formula	symmetry	system	method	remark	result	experimental value
rhombohedral K2SrCr2O8	R-3m, No. 166	-	GW (G0W0@r2SCAN)	-	computed widest gap near the Fermi level 5.594 eV; computed gap between filled and empty levels 5.594 eV	-
orthorhombic La2CuSbS5	Ima2, No. 46	bismuth replacing antimony, sublattice concentration 1/4	HSE06	-	computed widest gap near the Fermi level 2.371 eV; computed gap between filled and empty levels 2.371 eV	undoped La2CuSbS5 (Ima2): band gap 2.06 eV
tetragonal ordered GaAs0.8Sb0.2	I-4, No. 82	-	r²SCAN	-	computed widest gap near the Fermi level 0.789 eV; computed gap between filled and empty levels 0.789 eV	-
orthorhombic B4PAs2Sb	Pmm2, No. 25	neutral native phosphorus interstitial, 64-site supercell	optB88-vdW	doubtful: the moment doesn't fit the electron count, so bands are partly filled on this k-mesh	computed widest gap near the Fermi level 0.790 eV; computed gap between filled and empty levels 0.000 eV	-
scheelite-type lutetium vanadate	I4_1/a, No. 88	titanium replacing lutetium, sublattice concentration 1/4	GGA-PBEsol	-	computed widest gap near the Fermi level 2.127 eV; computed gap between filled and empty levels 0.000 eV	undoped LuVO4 (I41/amd): band gap 3.8 eV (single crystal)
rhombohedral Li2PbGeCl6	R3, No. 146	neutral germanium-on-lithium antisite defect (site 2 of 2), 40-site supercell	HSE06	-	computed widest gap near the Fermi level 3.423 eV; computed gap between filled and empty levels 0.474 eV; net spin moment of the cell 1 μB; largest spin moment on one atom 0.102 μB	-
triclinic HfAt4	P-1, No. 2	neutral astatine vacancy (1-fold site), 30-site supercell	r2SCAN+D3(BJ)-ATM	-	computed widest gap near the Fermi level 0.883 eV; computed gap between filled and empty levels 0.883 eV	-
4H-zinc monosulfide	-	lead replacing zinc (site 1 of 2), sublattice concentration 1/16	GGA-PBEsol	-	computed widest gap near the Fermi level 1.025 eV; computed gap between filled and empty levels 1.025 eV	undoped ZnS (4H, P63mc): band gap 3.85 eV
rhombohedral BaNiSe2O8	R-3, No. 148	nitrogen replacing oxygen (3-fold site), sublattice concentration 1/32	HSE06	-	computed widest gap near the Fermi level 2.996 eV; computed gap between filled and empty levels 2.996 eV; net spin moment of the cell 9 μB; largest spin moment on one atom 1.782 μB	-
tetragonal CdZn2SSe2	I-4m2, No. 119	-	r2SCAN50	-	computed widest gap near the Fermi level 4.651 eV; computed gap between filled and empty levels 4.651 eV	-
monoclinic Pb4SnSe5	C2/m, No. 12	neutral tin-on-lead antisite defect (site 2 of 2), 30-site supercell	r²SCAN	-	computed widest gap near the Fermi level 0.348 eV; computed gap between filled and empty levels 0.348 eV	-
monoclinic LaZr2NbO8	C2, No. 5	neutral zirconium vacancy (8-fold site), 24-site supercell	HSE06	-	computed widest gap near the Fermi level 4.350 eV; computed gap between filled and empty levels 4.350 eV	-
Pb7Se3Te4	Cm	neutral H interstitial, 42-atom cell	LDA	-	computed widest gap near the Fermi level 0.490 eV; computed gap between filled and empty levels 0.000 eV	-
monoclinic Ga5AlNP5	Pm, No. 6	-	LDA	-	computed widest gap near the Fermi level 0.243 eV; computed gap between filled and empty levels 0.243 eV	-
tausonite (strontium titanium trioxide)	-	gadolinium replacing titanium, Gd doping level: 25%	HSE06	-	computed widest gap near the Fermi level 3.611 eV; computed gap between filled and empty levels 0.000 eV; net spin moment of the cell 6 μB; largest spin moment on one atom 6.755 μB	undoped SrTiO3 (Pm-3m): band gap 3.2 eV (298 K)
rocksaline MgMoN2	-	scandium replacing magnesium, sublattice concentration 1/8	HSE06	doubtful	computed widest gap near the Fermi level 0.894 eV; net spin moment of the cell 0.500 μB; largest spin moment on one atom 0.145 μB	-
tetragonal CuIn5S4Se4	P-42m, No. 111	neutral selenium vacancy, 28-site supercell	DD-r2SCANH	-	computed widest gap near the Fermi level 1.500 eV; computed gap between filled and empty levels 1.500 eV	CuIn5S4Se4 (phase not stated): band gap 1.3 eV (film, spray-pyrolysed)
Ga2B5N6As	Cm	Cd substituting for Ga (3-fold site), 1 in 6	r2SCAN+SOC	-	computed widest gap near the Fermi level 0.429 eV	-
CuBC4N4	P-43m	Rh substituting for Cu, 1 in 4	r2SCAN+rVV10	-	computed widest gap near the Fermi level 2.608 eV; computed gap between filled and empty levels 2.608 eV	-
tetragonal Ba2Sr2Sb2O	I4/mmm, No. 139	bismuth replacing antimony, sublattice concentration 1/10	r2SCAN0	-	computed widest gap near the Fermi level 2.006 eV; computed gap between filled and empty levels 2.006 eV	-
orthorhombic Mg3MnO4	Cmmm, No. 65	iron replacing manganese, sublattice concentration 1/8	HSE06	-	computed widest gap near the Fermi level 3.490 eV; computed gap between filled and empty levels 3.490 eV; net spin moment of the cell 1 μB; largest spin moment on one atom 4.394 μB	-
tetragonal Cs2PdI2Cl4	I4/mmm, No. 139	-	DSH	-	computed widest gap near the Fermi level 1.845 eV; computed gap between filled and empty levels 1.845 eV	-
rhombohedral ordered AlP0.8Sb0.2	R3m, No. 160	arsenic replacing phosphorus (site 1 of 4), sublattice concentration 1/12	r2SCANh	-	computed widest gap near the Fermi level 0.727 eV; computed gap between filled and empty levels 0.727 eV	-
Zn7S4Te3	R3m	-	r²SCAN	-	computed widest gap near the Fermi level 0.658 eV; computed gap between filled and empty levels 0.658 eV	-
monoclinic AgAlSe2O8	C2/m, No. 12	-	r²SCAN	-	computed widest gap near the Fermi level 2.388 eV; computed gap between filled and empty levels 2.388 eV	-
SrMg2CrN4	Pmn21	P substituting for N (site 1 of 3), 1 in 16	DSH	-	computed widest gap near the Fermi level 3.197 eV; computed gap between filled and empty levels 3.197 eV	-
rhombohedral Li3MoO3F3	R3, No. 146	neutral molybdenum vacancy, 40-site supercell	HSE06	-	computed widest gap near the Fermi level 5.263 eV; computed gap between filled and empty levels 5.263 eV	-
NaCr5Se8	C2/m	neutral Se vacancy (site 1 of 4), 28-atom cell	SCAN+rVV10	-	computed widest gap near the Fermi level 0.338 eV; computed gap between filled and empty levels 0.000 eV	-
Ge7S3Se4	Cm	neutral S vacancy (site 1 of 3), 42-atom cell	HISS	-	computed widest gap near the Fermi level 0.343 eV; computed gap between filled and empty levels 0.343 eV	-
orthorhombic Al2O3 (aluminum(III) oxide)	Pbcn, No. 60	vanadium replacing aluminum, sublattice concentration 1/16	r²SCAN	doubtful	computed widest gap near the Fermi level 2.275 eV	undoped Al2O3 (sapphire, R-3c): band gap 9.0 eV (300 K)
tetragonal Ag2ZnSiTe4	I-4, No. 82	-	DD-r2SCANH	-	computed widest gap near the Fermi level 1.642 eV; computed gap between filled and empty levels 1.642 eV	-
monoclinic Cu2ZnSiSTe3	Cm, No. 8	selenium replacing tellurium (site 1 of 2), sublattice concentration 1/12	HSE06	-	computed widest gap near the Fermi level 1.124 eV; computed gap between filled and empty levels 1.124 eV	-